First-principles data

NaInTe2 (I4/mcm, #140) / PBEsol / mean atomic volume 30.1 Å3/atom; vs experiment: volume = 31.53 Å³/atom (diffraction)